Calculated properties

Compound; Symmetry; Case; experiment; Theory; Remark; Result
tetragonal As₂OSr₄; I4/mmm; -; -; SevenNet-l3i5 (machine-learned potential); without LO-TO splitting; top optical phonon 326 cm⁻¹
tetragonal AgInSe₄Zn₂; I4̄2m; -; -; DFT (PBE); -; calculated band gap 0.5 eV
orthorhombic Ca₂Si; Pnma; -; -; r2SCAN meta-GGA; -; volume 28 Å³ per atom
monoclinic AlCuMo₂Se₈; P2; -; -; DFT (PBE); -; volume 21 Å³ per atom
monoclinic PdSSe; P2₁/c; uniaxial [001] strain of +0.5%; -; rVV10; without LO-TO splitting; top optical phonon 400 cm⁻¹
α-Li₃N; -; uniaxial [0001] strain of -1%; unstrained Li3N (P6/mmm): volume = 11.36 Å³/atom (diffraction); r2SCAN meta-GGA; -; volume 11 Å³ per atom
tetragonal VW; I4₁/amd; -; -; DFT (PBEsol); -; volume 14 Å³ per atom
rhombohedral La₅O₉Y; R3; (0001) in-plane biaxial strain of +3.6%; -; DFT (PBEsol); -; hole mass (harmonic mean over directions) 2.056 m_e
Br₂Fe; -; 2D slab, isotropic in-plane strain of +1%; -; DFT (PBEsol); -; net moment 1.3 μB per atom
orthorhombic BeSiN2; Pna21; -; -; HSE03; -; calculated band gap 6.2 eV
monoclinic HfS₂Se₂Sn; P2/m; -; -; PET-OMat-S+D3(BJ) (machine-learned potential); -; volume 24 Å³ per atom
rhombohedral Ga₃GeNi₈Re₄; R3̄m; -; -; DFT (PBE); -; volume 13 Å³ per atom
rhombohedral AlInN₁₀Sc₈; R3̄m; -; -; DFT (PBE); -; volume 11 Å³ per atom
trigonal Cu₄Ga₃InO₈; P3̄m1; (101̄0) in-plane biaxial strain of -1%; -; SevenNet-l3i5 (machine-learned potential); -; "energy relative to the unstrained cell 2.456 meV/atom; mean in-plane stress, positive in tension -3.301 GPa"
trigonal LaLuO₃; P3m1; -; LaLuO3 (perovskite, Pnma): optical gap = 5.6 eV; B3LYP; -; calculated band gap 6.1 eV
Sc2YN3; I4/mmm; +1.6% biaxial strain in the (001) plane, other dimensions held; -; DFT-LDA; -; density of states within about 0.2 eV of the Fermi level 0.024 states/eV per atom